crystal  space group  system  method  remark  computed band gap [eV]  experiment
trigonal CuSScSe  P3m1  same cell size and shape as LuCuSSe  HSE03  -  1.69  -
wolframite-type NiMoO4  P2/c  -1.2% uniaxial strain along [100]  DFT-HSE06  not the ground state  3.07  unstrained NiMoO4 (P2/c): band gap 1.7 eV (polycrystal, 295 K, optical reflectance edge)
rhombohedral AlGa3InSb5  R3m  -  GAM  -  0.00  -
cubic tungsten dinitride  Fd-3m  +1.2% equibiaxial strain in (001)  DFT-r2SCAN  -  0.88  -